HSE06 gives half-Heusler ZrPdSn a calculated least direct gap of 1.45 eV, a calculated band gap with spin-orbit coupling of 0.63 eV and a calculated least direct gap with spin-orbit coupling of 1.36 eV.

In the lab, BiCu3S3 (P212121) shows an optical gap of 1.2 eV (direct forbidden Tauc fit, optical absorption). In the lab, BiCu3S3 (P212121) shows a smallest direct gap of 1.18 eV (film, 80 K, optical absorption onset). HSE06 gives wittichenite (BiCu3S3) a calculated least direct gap of 1.86 eV, a calculated band gap with spin-orbit coupling of 1.29 eV and a calculated least direct gap with spin-orbit coupling of 1.41 eV.

HSE06 predicts that C6H16F4N2Si (No. 4) has a calculated least direct gap of 8.41 eV and a calculated band gap with spin-orbit coupling of 8.25 eV.

HSE06 gives Cr2Ti3Sb(PO4)6 (No. 1) a calculated least direct gap of 1.84 eV and a calculated band gap with spin-orbit coupling of 1.83 eV.

HSE06 predicts that C14H17N3O3 (No. 2) has a calculated least direct gap of 2.43 eV and a calculated band gap with spin-orbit coupling of 2.42 eV.

r²SCAN+rVV10 gives Rb2HfCl4F2 (No. 12) a calculated least direct gap of 4.77 eV and a calculated band gap with spin-orbit coupling of 4.70 eV.

r2SCAN gives Ba2LaCu5S6 (C2/m) a calculated least direct gap of 1.28 eV.

HSE06 predicts that AgV2Br6 (No. 162) has a calculated least direct gap of 1.09 eV.